Calculated properties

## Bi2SbTe3 [P3m1]
PBE+D3(BJ) results
volume: 32.6 Å³/atom

## Ge2Sb2Se5 [Cm]
LAK results
remark: doubtful: the gap is so narrow that the bands may be crossed or inverted
calculated smallest direct gap: 0.303 eV

## CuGaO2 (copper gallium oxide) [R3m], uniaxial strain ∥ [1-100]: +1%
PBEsol results
lattice constant a: 3.266 Å
lattice constant c: 15.57 Å
density: 5.773 g/cm³
mean distance to the nearest neighbour: 1.898 Å
shortest distance from Cu to its first shell of neighbours: 1.944 Å
longest distance from Cu to its first shell of neighbours: 1.958 Å
lab value: unstrained CuGaO2 (R-3m): density 6.034 g/cm³ (X-ray)

## Pt2Sn3 intermetallic [P6_3/mmc]
PET-OMat-S (machine-learned potential) results
volume: 22.4 Å³/atom
lab value: volume 21.08 Å³/atom (diffraction)